Calculated properties

Bi$_3$Yb$_4$ (I$\bar{4}$3d, no. 220) by r2SCAN+rVV10 → formation energy from the elements -1.07 eV atom⁻¹
Ge$_2$Ir$_2$La (P4/nmm, no. 129) by r²SCAN → net magnetization 0.00 μB per atom
HgGaSbTe (P2221) by r2SCAN+rVV10 → average volume per atom 31.8 Å³ per atom
LiNb$_8$O$_{14}$ (Pbam, no. 55) by r²SCAN → formation energy from the elements -2.62 eV atom⁻¹
La$_2$O$_{10}$Te$_2$W(1 0 0) surface (C2/c, no. 15) by r²SCAN → adsorption energy of intact H$_2$ (r²SCAN) -0.10 eV
Ca$_6$MnN$_5$(10$\bar{1}$2) surface (P6$_3$/mcm, no. 193) by r²SCAN → specific surface energy 0.87 J m-2
La$_2$Mg$_5$Zn$_{12}$ (R$\bar{3}$m, no. 166) by r2SCAN+rVV10 → net magnetization 0.00 μB per atom
monoclinic Cu$_2$GeS$_3$ by HSE06 → calculated direct band gap 1.23 eV [experimental value: band gap 1.65 eV (powder, 295 K, quantum-efficiency edge)]
GeN$_2$Ti$_4$(1 3 0) surface (Cmcm, no. 63) by r²SCAN → CO adsorption energy (r2SCAN) -2.446 eV
BiBr$_2$EuO$_2$ (P4mm, no. 99) by r2SCAN+rVV10 → formation energy from the elements -2.02 eV atom⁻¹
BeCd$_3$Se$_4$ (I$\bar{4}$2m, no. 121) by DD-r2SCANH with spin-orbit coupling → calculated band gap 2.29 eV
Ba3SrNb2O9 (P63/m) by r²SCAN → STH binding energy 0.89 eV, self-trapped hole level depth 2.38 eV